At the rev-vdW-DF2 level, a sheet of WMoSe2Te2 in Pm (1 layer) shows a formation energy of -0.30 eV per atom. According to r2SCAN, Ge1 Mo1 in P6/mmm, No. 191 has a density of states within about 0.2 eV of the Fermi level of 0.569 states/eV per atom. According to PBEsol, a (11-20) slab of Al1 Au2 Sn1 in P-6m2, No. 187 (t_film = 4.1 Å) has a work function of 4.56 eV. According to PBE, MgSb2O6 (magnesium antimonate) in C2/m, No. 12 has a volume of 13.3 Å³ per atom. Experimentally, MgSb2O6 (P42/mnm) has a volume of 10.97 Å³/atom (diffraction). At the r²SCAN+rVV10 level, the (110) surface of rock-salt CsCl in Fm-3m (4.9 Å film) shows a computed smallest direct gap of 5.213 eV. When bulk CsCl (Pm-3m) is measured, the band gap is 8.1 eV. According to PBE, Bi3 Co4 Sb1 Zr4 in P-43m, No. 215 has a formation energy of -0.52 eV per atom. At the PBEsol level, a (11-20) slab of C1 Ge2 Si3 in P3m1, No. 156 (t_film = 7.3 Å) shows a work function of 4.70 eV. At the PBE level, a (010) slab of Ta2O5 (tantalum(V) oxide) in Pmmn, No. 59 (t_film = 13.1 Å) shows a surface energy of 0.60 J/m².